First-principles data

sphalerite-type CdTe by LDA → elastic modulus C44 21.25 GPa, VRH Poisson's ratio 0.357, longitudinal acoustic velocity (polycrystalline average) 3.352 km s⁻¹, isotropic aggregate VS 1.579 km s⁻¹, Debye temperature ΘD from the average sound velocity 165.1 K; vs expt.: C44 = 20.18 GPa (single crystal, 300 K), Poisson's ratio = 0.41 (zincblende), longitudinal speed of sound = 3.35 km/s (zincblende), transverse speed of sound = 1.7 km/s (zincblende, 300 K), Debye temperature = 164 K (from elastic constants)
S5Se3Sn2TiV [Pm] by LDA → calculated Eg 0.00 eV
cesium palladium sulfide (Cs2PdS2) [Immm] by PBEsol → V/N 28.0 Å³ per atom
zirconium tantalum silicide (ZrTaSi) [I4/mmm] by PBEsol → V/N 17.7 Å³ per atom